Calculated properties

Task: estimate the GGA-PBE result for Al3B2P2As3 [R3m].
Answer: formation energy -0.2 eV per atom

Task: estimate the GGA-PBEsol result for a free-standing 2D crystal of Hf4PtS8TeSe (remark: doubtful: it includes the strain energy of another functional's geometry).
Answer: formation energy -1.2 eV per atom

Task: estimate the WC result for CdCrSe2 [R3m] (remark: doubtful: it includes the strain energy of another functional's geometry).
Answer: formation energy -0.3 eV per atom

Task: estimate the MACE-MPA-0 (machine-learned potential) result for Al3GaO6 [Cm].
Answer: formation energy -2.9 eV per atom

Task: estimate the MS2 result for LiZnN [F-43m] (remark: doubtful: it includes the strain energy of another functional's geometry).
Answer: formation energy -0.2 eV per atom
In the lab, it shows a formation enthalpy of -137 kJ/mol (powder, high-temperature oxide melt drop solution calorimetry).

Q: What does rev-vdW-DF2 give for a sheet of orthorhombic PdS2 [Pbca] (1 layer)?
A: The formation energy is -0.2 eV per atom.

Q: What does r²SCAN give for a free-standing 2D crystal of NbWS4 [Pm] (layer count 1) (remark: doubtful: it includes the strain energy of another functional's geometry)?
A: The formation energy is -1.0 eV per atom.

Q: What does GGA-PBE give for SnSi3C2Ge2 [Pm]?
A: The formation energy is 0.4 eV per atom.

Task: estimate the GGA-PBE result for AlGa3O6 [Cm].
Answer: formation energy -2.1 eV per atom

Q: What does GGA-PBEsol give for Sc2GaAlN4 [P4/mmm]?
A: The formation energy is -1.3 eV per atom.

Task: estimate the GGA-PBE result for Sr4NbSnTi2O12 [I4/mmm].
Answer: formation energy -2.8 eV per atom

Q: What does PET-OMat-S (machine-learned potential) give for TaNb3P3N [Pm]?
A: The formation energy is -0.9 eV per atom.

Task: estimate the SevenNet-0 (machine-learned potential) result for Ag6AsNO8 [P23].
Answer: formation energy -0.3 eV per atom

Task: estimate the LDA result for a free-standing 2D crystal of GeSb2SeTe3 [R3m] (layer count 1) (remark: doubtful: it includes the strain energy of another functional's geometry).
Answer: formation energy -0.1 eV per atom

Q: What does PBE+D3(BJ) give for Al2PSb [Cm] (remark: doubtful: it includes the strain energy of another functional's geometry)?
A: The formation energy is -0.3 eV per atom.

Task: estimate the r²SCAN result for a sheet of AlGa3Te4.
Answer: formation energy -0.4 eV per atom